AuRb2F (R-3m, #166) was studied in SevenNet-l3i5 (machine-learned potential), where its mean atomic volume equals 33.8 Å3/atom.

Co2NbZr2 (Immm, #71) (+1.2% biaxial strain parallel to (001)) was studied in PBEsol, where its mean atomic volume equals 16.6 Å3/atom.

CaO2 (calcium dioxide) (C2/c, #15) was studied in LDA, where its mean atomic volume equals 11.8 Å3/atom.

ReAlGe (P4/nmm) was studied in PBEsol, where its mean atomic volume equals 14.2 Å3/atom.

GaHgRhIr (F-43m, #216) was studied in vdW-DF2, where its mean atomic volume equals 17.7 Å3/atom.

Within LDA, GaIn2Ag3O6 (C2/m, #12) is found to have a mean atomic volume of 13.2 Å3/atom.

Within LDA, HfSe (I41md) is found to have a mean atomic volume of 18.6 Å3/atom.

Sr3GeO4 (Amm2) was studied in r²SCAN, where its mean atomic volume equals 16.4 Å3/atom.

Within r²SCAN, MoZr2Si6 (C222, #21) is found to have a mean atomic volume of 15.4 Å3/atom.

Au2AgZn (P4/mmm) was studied in PET-OMAD-S (machine-learned potential), where its mean atomic volume equals 16.0 Å3/atom.

ZrSiO4 (zirconium orthosilicate) (I4_1/amd, #141) (+1% biaxial strain parallel to (110)) was studied in rigid-ion Morse (force field), where its mean atomic volume equals 11.0 Å3/atom. Experiment gives unstrained ZrSiO4 (I41/amd) a volume of 10.90 Å³/atom (diffraction).

Within r²SCAN, ZnHg2Be3Se6 (P3m1, #156) is found to have a mean atomic volume of 21.9 Å3/atom.

Within BLYP, CdZr2 (I4/mmm, #139) is found to have a mean atomic volume of 23.5 Å3/atom.

Within r²SCAN, SnPbSSe (P2_1/m, #11) is found to have a mean atomic volume of 27.5 Å3/atom.

Within vdW-DF2, Cs2PbH4 (I4/mmm) is found to have a mean atomic volume of 26.1 Å3/atom.

MnNbRb2F6 (Fm-3m, #225) was studied in MACE-MPA-0 (machine-learned potential), where its mean atomic volume equals 17.4 Å3/atom.